DFT results

Calculations on the rock-salt NbC (001) surface (Fm-3m) (thickness t = 4.5 Å) with DFT-r2SCAN yield a density of states within about 0.2 eV of the Fermi level of 0.338 states/eV per atom. With DFT-PBEsol, we obtain for the Pb2SSe (110) surface (P4/mmm) (thickness t = 6.0 Å) a mean distance to the nearest neighbour of 2.741 Å, a distance between the film's outermost nuclei of 2.879 Å and a shortest distance between two atoms of 2.670 Å. Calculations on a neutral Ni-on-Al antisite (next to 6 Al, 2 Rh and 6 Ru) in Ru2RhNiAl4 (Pmm2) (32 atoms per supercell) with DFT-PBEsol yield a density of states within about 0.4 eV of the Fermi level of 0.381 states/eV per atom. Calculations on a neutral Sr-on-K antisite in KSrNbPO6 (F-43m) (40-atom simulation cell, with respect to the elemental phases) with DFT-PBEsol yield a formation energy of -1.39 eV. Calculations on Li4ZnCdCl8 (F-43m) with DFT-PBEsol yield a formation energy of -1.56 eV per atom. Calculations on a neutral Mo-on-Zr antisite in ZrMoS4 (P-6m2) (24-atom cell, from the pure elements) with PET-MAD-S 1.6 (machine-learned potential) (remark: doubtful: it includes the strain energy of another functional's geometry) yield a formation energy of 1.74 eV. Calculations on a Se substitutional on P (site 1 of 2) in Ga3PSb2 (P3m1) (site fraction 1/6) with vdW-DF-C09 (remark: doubtful: it includes the strain energy of another functional's geometry) yield a substitution energy of -0.18 eV. Calculations on a Nb substitutional on Ta (4-fold site) in alpha-Ta5Si3 (with 5% niobium) with DFT-PBE yield a density of states within about 0.4 eV of the Fermi level of 0.365 states/eV per atom. Calculations on the HfMoN2 (11-20) surface (P-6m2) (thickness t = 8.9 Å) with vdW-DF-C09 (remark: doubtful: it includes the strain energy of another functional's geometry) yield a surface energy of 2.04 J/m². Calculations on the alpha-RbC2N3 (010) surface (thickness t = 9.8 Å) with DFT-PBEsol yield an ionization potential of 6.21 eV. With HSE06@PBE, we obtain for the (11-20) surface of ferroelectric LiTaO3 (R3c) (10.3 Å film) an electron affinity of 2.66 eV. Calculations on MoN (P63/mmc) with DFT-PBE yield a volume of 10.1 Å³ per atom. As measured, MoN (P63mc) has a volume of 10.01 Å³/atom (diffraction). With SCAN, we obtain for a 2D sheet of V2Cl3Br3 (remark: doubtful: the cells may differ in a second way, such as a distortion that only some of them made, so their differences needn't come from the stated change) a work function of 6.37 eV. Calculations on the GaAl2PAs2 (11-20) surface (P3m1) (thickness t = 7.9 Å) with DFT-PBE yield an electron affinity of 4.01 eV. Calculations on a Br substitutional on Se in a sheet of NbSSe (with 8.33% bromine) with DFT-PBEsol yield a height between the outermost atoms of 3.290 Å, a mean distance from the doped site to its 3 nearest neighbours of 2.684 Å and a change in area per atom of 0.011 %. Calculations on a Ge substitutional on Sb in aurostibite (AuSb2) (site fraction 1/16) with DFT-PBE yield a density of states within about 0.4 eV of the Fermi level of 0.430 states/eV per atom. With optB88-vdW, we obtain for a sheet of 1T-TiSe2 (P-3m1) (1 layer) a density of states within about 0.2 eV of the Fermi level of 0.282 states/eV per atom. With PBE+rVV10L, we obtain for the LaRu2P2 (101) surface (I4/mmm) (thickness t = 11.3 Å) a density of states within about 0.2 eV of the Fermi level of 0.710 states/eV per atom. Calculations on a neutral Cd monovacancy (next to 1 Se and 3 Te) in Cd2SeTe (R3m) (28 atoms per supercell) with AM05 (remark: doubtful: the moment doesn't fit the electron count, so bands are partly filled on this k-mesh) yield a net spin moment of the cell of 0.571 μB and a largest spin moment on one atom of 0.075 μB. Calculations on Zr2Si3Ge (C2) with DFT-PBE yield a lattice constant a of 5.155 Å, a lattice constant b of 8.763 Å, a lattice constant c of 5.213 Å, a density of 5.504 g/cm³, a mean distance to the nearest neighbour of 2.686 Å and a β of the conventional cell of 119.6 °. Calculations on a neutral Se monovacancy (3-fold site) in CdBe4SSe4 (Imm2) (30-atom simulation cell, with respect to the elemental phases) with PBE+D3(BJ) (remark: doubtful: it includes the strain energy of another functional's geometry) yield a formation energy of 3.69 eV. Calculations on a neutral O monovacancy (site 1 of 3) in As2O5 (Fdd2) (O-rich environment, 28 atoms per supercell) with DFT-PBEsol yield a formation energy of 0.20 eV. Calculations on a neutral Ga monovacancy in GaAl2BN4 (Aem2) (32 atoms per supercell) with DFT-PBE yield a mean outward shift of the defect site's first shell of neighbours of 0.137 Å and a largest shift of a host atom of 0.148 Å. Calculations on a neutral Ge monovacancy (site 1 of 3) in W4Ge3Si5 (Cm) (36 atoms per supercell) with DFT-PBEsol yield a density of states within about 0.4 eV of the Fermi level of 0.288 states/eV per atom. Calculations on Ti2WSi3Ge3 (C2) with PBEsol+SOC yield a density of states within about 0.4 eV of the Fermi level of 0.322 states/eV per atom. Calculations on a Sn substitutional on In (next to 1 As and 3 P) in In2Ga4P5As (P1) (site fraction 1/4) with MACE-MPA-0+D3(BJ) (machine-learned potential) yield a substitution energy of 0.38 eV. Calculations on the (110) surface of BaFe2S3 (Cmcm) (20.3 Å film) with MACE-MPA-0 (machine-learned potential) yield a surface energy of 0.31 J/m². With DFT-PBE, we obtain for the In2AlPSb2 (010) surface (Imm2) (thickness t = 8.8 Å) (remark: doubtful: it includes the strain energy of another functional's geometry) a surface energy of 0.44 J/m². With DFT-PBE, we obtain for the Ti4NbN5 (001) surface (Immm) (thickness t = 22.8 Å) a surface energy of 2.54 J/m². Calculations on the hexagonal ZnTe (11-20) surface (P63mc) (thickness t = 10.7 Å) with DFT-PBEsol yield a mean distance to the nearest neighbour of 2.589 Å, a distance between the film's outermost nuclei of 8.898 Å and a shortest distance between two atoms of 2.555 Å. With MACE-MPA-0 (machine-learned potential), we obtain for Hg5SeTe4 (Cm) a shear modulus (Hill average) of 14.15 GPa, a Young's modulus (Hill average) of 37.69 GPa, a Poisson's ratio (Hill average) of 0.332, a longitudinal speed of sound in a polycrystal of 2.760 km/s, a transverse speed of sound in a polycrystal of 1.385 km/s and an elastic Debye temperature of 140.3 K. Calculations on the (11-20) surface of Al2NP (R-3m) (7.8 Å film) with DFT-PBEsol yield a work function of 4.69 eV.